Formula  Space group  System  Functional  Remark  Volume per atom [Å3/atom]  expt.
Ga3AlAs2Sb2  Pmm2  +0.8% biaxial strain in the (100) plane  PBEsol  -  26  -
Ca4CdCuO6  C2/m  -  r²SCAN  -  13  -
InTaO4  Cmmm  +1.5% biaxial strain in the (001) plane  SCAN+rVV10  -  13  unstrained InTaO4 (P2/c): volume 11.98 Å³/atom (diffraction)
NiTa$_2$S$_6$  P4$_2$/mnm, tetragonal  -  HSE12  -  19  -
TaTiNb4Si4  P4/m  +1% biaxial strain in the (001) plane  HSE06  -  16  -
In$_2$Ga$_4$AlN$_7$  Imm2, orthorhombic  -  r2SCAN+rVV10  -  12  -
ordered Sn$_{0.25}$Ge$_{0.75}$Te  P3m1, trigonal  -  rVV10  -  33  -
cubic double perovskite strontium aluminum tantalate  -  -  LDA  -  11  -
InBY$_4$Sb$_6$  Cm, monoclinic  -  MACE-MPA-0 (machine-learned potential)  -  33  -
AlNiCu$_4$  P4/mmm, tetragonal  -  LDA  doubtful: it relaxed to a cell whose proportions differ from the given one's by over 8%  11  -
ordered CdS$_{0.5}$Se$_{0.5}$  R3m, rhombohedral  -  AM05  -  27  -
TaN  P63/mmc  -  r2SCAN+SOC  -  11  volume 9.89 Å³/atom (diffraction)